Ac2 Ba3 Sb2 Se3 (#160) | r2SCAN+rVV10 | heat of formation -2.0 eV/atom
K8 O5 Rb2 (#87) | DFT (r2SCAN) | volume per atom 22 Å3/atom
Cu1 Pd3 Zn2 (#123) | DFT (r2SCAN) | volume per atom 14 Å3/atom
F5 N1 V4 (#5) | r2SCAN+U | maximum local moment m_max 2.14 μ_B | saturation magnetization 0.00 T | energy advantage of parallel spin alignment over the best alternative arrangement -60 meV per magnetic atom
Cd1 Mg2 P2 (#156) | hybrid DFT (HSE06) | computed minimum direct energy gap 1.72 eV
Fe1 O6 Ra2 Ru1 (#186) | r2SCAN+U | density 8.18 g/cc | energy relative to competing phases -54 meV atom⁻¹
Ge1 O6 Th2 (#15) | DFT (r2SCAN) | density 8.54 g/cc | energy relative to competing phases 34 meV atom⁻¹ | crystal binding energy relative to isolated atoms 7.02 eV/atom
Ba1 Fe4 O8 Sr1 (#4) | DFT (r2SCAN) | density 4.45 g/cc | energy relative to competing phases 28 meV atom⁻¹ | crystal binding energy relative to isolated atoms 5.38 eV/atom
K2ThI6 (P-31m) | vdW-DF-cx | heat of formation -1.3 eV/atom
Be2 Fe5 Si3 (#166) | DFT (r2SCAN) | maximum local moment m_max 1.28 μ_B | saturation magnetization 0.27 T | magnitude of the spin polarisation of the Fermi-level density of states 61 % | energy advantage of parallel spin alignment over the best alternative arrangement 8 meV per magnetic atom
MnCr4VS8 (P2/m) | DFT (r2SCAN) | volume per atom 17 Å3/atom
Hg11Br4Cl2 (C2/m) | hybrid DFT (HSE06) | computed minimum direct energy gap 1.87 eV
thallium iodide (TlI) (#88) | r2SCAN+rVV10 | volume per atom 38 Å3/atom [observed: TlI (Pm-3m): volume 36.99 Å³/atom (diffraction)]
Be1 Cl3 Li1 (#36) | DFT (PBE) | volume per atom 22 Å3/atom
Mn1 O3 Pt1 (#148) | r2SCAN with spin-orbit coupling, self-consistent | magnetic anisotropy energy density K calculated self-consistently with r²SCAN 0.37 MJ/m³ | MAE per magnetic atom (r2SCAN, self-consistent) 0.130 meV
Sc5 Sn3 (#55) | DFT (r2SCAN) | heat of formation -0.7 eV/atom
B1 Fe4 P1 (#174) | DFT (r2SCAN) | density 7.23 g/cc | energy relative to competing phases 20 meV atom⁻¹ | crystal binding energy relative to isolated atoms 4.97 eV/atom | electronic density of states at the Fermi level N(E_F) 0.43 per eV per atom
La1 Lu1 O4 Rb2 (#164) | r2SCAN+rVV10 | heat of formation -2.9 eV/atom
Ge2 Mn1 Nd1 Rh1 (#119) | DFT (r2SCAN) | volume per atom 18 Å3/atom
europium(II) phosphate (Eu₃(PO₄)₂) (#166), species: O2 | a search for the first reaction (r2SCAN), in part estimated by learned potentials | energy released on O₂ uptake 6.82 eV per molecule | first-step gravimetric O₂ capacity 1.6 %
sodium orthovanadate (Na₃VO₄) (#121) | PET-OMat, harmonic (on a structure that the potential relaxed and DFT didn't) | frequency of the softest zone-centre optic mode with a machine-learning interatomic potential (negative when imaginary) 133 cm-1 | ML-potential frequency of the top Gamma-point phonon excluding the LO shift 791 cm-1 | lowest phonon frequency at cell-doubling wavevectors from a machine-learning potential (negative if imaginary) 53 cm-1 | most negative phonon frequency (MLIP, 0 if no imaginary modes) 0 cm-1 | highest phonon frequency from a machine-learned interatomic potential 845 cm-1 | MLIP-predicted mean phonon wavenumber 319 cm-1
Pt2 Rb3 S10 Sc3 (#8) | r2SCAN+rVV10 | magnetic moment per atom 0.0 μB per atom
Ba2 H6 Pd1 (#64) | DFT (r2SCAN) | heat of formation -0.6 eV/atom
Ba2FeMoO6 (I4/mmm) | DFT (r2SCAN) | maximum local moment m_max 3.66 μ_B | saturation magnetization 0.00 T | magnitude of the spin polarisation of the Fermi-level density of states 0.0 % | energy advantage of parallel spin alignment over the best alternative arrangement -12 meV per magnetic atom [observed: Ba2FeMoO6 (Fm-3m): ordered moment 4.1 μB (for Fe, 10 K, neutron powder diffraction), saturation moment per atom 0.372 μB (polycrystal, 10 K, SQUID magnetometry)]
Ba1 K1 Sb1 (#62) | DFT (r2SCAN) | volume per atom 41 Å3/atom
TiNb3WC5 (R3m) | DFT (PBE) | heat of formation -0.5 eV/atom
Eu4Cr2N5H3 (Pmmm) | DFT (r2SCAN) | shear modulus 85 GPa | Young modulus 212 GPa
Rb2PtAs2 (Cmcm) | hybrid DFT (HSE06) | computed minimum direct energy gap 1.21 eV
As1 Cl3 V3 (#166) | DFT (r2SCAN) | density 4.02 g/cc | crystal binding energy relative to isolated atoms 4.02 eV/atom
Co11 Mn3 Si2 (#221) | DFT (r2SCAN) | computed band gap 0.0 eV
Co1 Rh2 Sn1 (#139) | DFT (PBE) | maximum local moment m_max 1.82 μ_B | saturation magnetization 0.45 T | magnitude of the spin polarisation of the Fermi-level density of states 59 % | energy advantage of parallel spin alignment over the best alternative arrangement 82 meV per magnetic atom [observed: saturation moment per atom 0.61 μB]
I4 O3 Ta2 (#214) | DFT (r2SCAN) | computed band gap 1.9 eV